hexagonal molybdenum phosphide, +3% biaxial strain parallel to (11-20), zero out-of-plane strain
functional: PBEsol+DMFT
calculated band gap: 0.0 eV
measured: unstrained MoP (P-6m2): band gap = 0 eV (a metal, no gap)